Task: estimate the MACE-MPA-0 (machine-learned potential) result for GeSi$_4$C (P3m1, trigonal) ((0001) in-plane biaxial strain of +2%).
Answer: energy relative to the unstrained cell 5.553 meV/atom and mean in-plane stress, positive in tension 2.555 GPa

Task: estimate the PBEsol result for B2 RuSi.
Answer: bulk modulus 279 GPa

In the lab, MgZnO2 (alloy, P63mc) shows a band gap of 4.5 eV (film).
Task: estimate the PBEsol result for MgZnO2 (P3m1) (-2.4% biaxial strain in the (0001) plane).
Answer: calculated smallest direct gap 1.242 eV

When Ag (Fm-3m) is measured, the bulk modulus is 105 GPa (adiabatic).
Task: estimate the EAM (force field) result for 2H-Ag.
Answer: bulk modulus 105 GPa

In experiments on In0.5Ga1.5O3 (alloy), the band gap is 4.55 eV (film).
Task: estimate the PBE result for ordered In$_{0.5}$Ga$_{1.5}$O$_3$ (R$\bar{3}$, rhombohedral).
Answer: calculated band gap 2.10 eV

Task: estimate the rev-vdW-DF2 result for Nb$_3$MoS$_8$ (Pmm2, orthorhombic).
Answer: volume 19.0 Å³ per atom

Task: estimate the PBE result for Nb$_5$P$_6$ (P6$_3$/mcm, hexagonal) ((0001) in-plane biaxial strain of -0.75%).
Answer: density of states within about 0.4 eV of the Fermi level 0.453 states/eV per atom

Q: What does PBE give for Au$_2$AlPbO$_4$ (P$\bar{6}$m2, hexagonal) ((0001) in-plane biaxial strain of +1%)?
A: The strain normal to the (0001) plane is -0.558 %.

Task: estimate the PBE result for YSc$_2$GaN$_4$ (P4/mmm, tetragonal).
Answer: elastic constant C13 119.0 GPa, elastic constant C33 340.9 GPa, elastic constant C44 127.0 GPa, Poisson's ratio (Hill average) 0.223, longitudinal speed of sound in a polycrystal 8.001 km/s and transverse speed of sound in a polycrystal 4.779 km/s

Q: What does PET-OMat-S (machine-learned potential) give for BaFe$_2$ZrO$_6$ (P4/mmm, tetragonal)?
A: The shear modulus (Hill average) is 56.01 GPa, the Young's modulus (Hill average) is 149.1 GPa, the elastic constant C11 is 244.5 GPa, the elastic constant C12 is 123.7 GPa, the elastic constant C13 is 82.10 GPa and the elastic constant C33 is 259.2 GPa.

Task: estimate the PBEsol result for Ta2NbGe6 (C222).
Answer: energy of formation -0.36 eV per atom

Task: estimate the PBEsol result for TlAsI$_4$ (Cmmm, orthorhombic).
Answer: density 5.373 g/cm³, mean distance to the nearest neighbour 2.925 Å, lattice constant a 10.71 Å, lattice constant b 10.79 Å, lattice constant c 4.210 Å and mean distance from the As site to its 6 nearest neighbours 2.864 Å